Computed values

rMS-RPBEl run on SmTlTe2 (R-3m) finished: net spin moment = 1.30 μ_B/atom
DFT (PBEsol) run on iron zinc oxide FeZn3O4 (Amm2), spins parallel finished: net spin moment = 0.52 μ_B/atom
DFT-LDA run on RuIr2Co2 intermetallic (P-3m1), spins 120° spiral finished: net spin moment = 0.00 μ_B/atom
r2SCAN meta-GGA run on VFeCoAg intermetallic (Pmmm) (remark: doubtful: it relaxed to a cell whose proportions differ from the given one's by over 8%) finished: net spin moment = 0.38 μ_B/atom
DFT (PBEsol) run on Fe2Pd3Ni3 (Pmmm), -3% biaxial strain in the (001) plane finished: net spin moment = 1.13 μ_B/atom
DFT (PBEsol) run on iron nickel boride FeNi7B4 (Cmm2) finished: net spin moment = 0.15 μ_B/atom
rev-vdW-DF2 run on AgCrP2S6 (P2/c), +2.4% uniaxial strain along [001] (remark: not the ground state) finished: net spin moment = 0.30 μ_B/atom
optB88-vdW run on FeIr4 intermetallic (C2/m) finished: net spin moment = 0.00 μ_B/atom
r2SCAN+D3(BJ) run on WV2S2Se4 (P3m1), spins ferromagnetic finished: net spin moment = 0.22 μ_B/atom
DFT (PBEsol) run on Fe2Pt2PdNi2 (C2/m) finished: net spin moment = 1.15 μ_B/atom
rMS-RPBEl run on PtPd3Fe4 intermetallic (I4/mmm), spins alternating (110) planes finished: net spin moment = 0.00 μ_B/atom
DFT (PBEsol) run on plutonium platinum silicide PuPt2Si2 (P4/nmm), +1.5% biaxial strain in the (001) plane, other dimensions held (remark: not the ground state) finished: net spin moment = 1.07 μ_B/atom
rMGGAC run on lanthanum chromium copper phosphide La2CrCu3P4 (P-4m2), on the lattice of La2CrIr3P4 finished: net spin moment = 0.47 μ_B/atom
v2-sregTM run on ordered MnAlSi0.75Ge0.25 (I4mm), spins ferromagnetic finished: net spin moment = 0.57 μ_B/atom
AM05 run on AgCo4Ni3 intermetallic (P3m1) finished: net spin moment = 1.03 μ_B/atom
BEEF-vdW run on silver manganese vanadium sulfide Ag3Mn3VS8 (R-3m) finished: net spin moment = 0.82 μ_B/atom
r2SCAN-L run on neptunium palladium silicide NpPd2Si2 (I4/mmm), +3.6% biaxial strain in the (110) plane, other dimensions held (remark: not the ground state) finished: net spin moment = 0.79 μ_B/atom
AM05 run on Cr2Te3 (R-3), on the lattice of Ti2Te3 finished: net spin moment = 1.21 μ_B/atom [expt.: unstrained CrTe1.5 (alloy, P-31c): saturation moment per atom 0.72 μB (5 K, magnetisation isotherm)]
optB88-vdW run on silver vanadium fluoride Ag3VF7 (Cm) finished: net spin moment = 0.09 μ_B/atom
DFT-LDA run on Co2AgNi intermetallic (P4/mmm) finished: net spin moment = 0.97 μ_B/atom
r2SCAN meta-GGA run on U2Pt2In intermetallic (P4/mbm) (remark: not the ground state) finished: net spin moment = 0.98 μ_B/atom
HSE12s run on Co3Pd4Ni intermetallic (Pmm2), +0.5% uniaxial strain along [010] finished: net spin moment = 1.15 μ_B/atom
r2SCAN+SOC run on TbYIn2Al4 intermetallic (P4/mmm) finished: net spin moment = 0.74 μ_B/atom
DFT (PBEsol) run on vanadium nickel selenide VNi3Se4 (Imm2) finished: net spin moment = 0.07 μ_B/atom
DFT (PBEsol) run on iron nitride Fe3N2 (R-3c), spins parallel finished: net spin moment = 0.27 μ_B/atom
DFT (PBEsol) run on CoNi2O4 spinel (Fd-3m) (remark: doubtful) finished: net spin moment = 0.14 μ_B/atom
HSE06 hybrid DFT run on TaCrAl6 intermetallic (P4/mmm) finished: net spin moment = 0.26 μ_B/atom
HSE06 hybrid DFT run on PbVF6 (R-3) finished: net spin moment = 0.12 μ_B/atom
DFT (PBEsol) run on Fe2AlB2 (Cmmm) finished: net spin moment = 0.47 μ_B/atom [expt.: saturation moment per atom 0.5 μB (orthorhombic AlFe2B2 type, powder, SQUID magnetometry)]
PBEsol+SOC run on ruthenium germanide Ru3Ge (Fm-3m) finished: net spin moment = 0.38 μ_B/atom
HSE06 hybrid DFT run on MnGa2PO8 (Cmmm) finished: net spin moment = 0.17 μ_B/atom
r2SCAN-L run on CoNiIr intermetallic (P3m1) finished: net spin moment = 0.96 μ_B/atom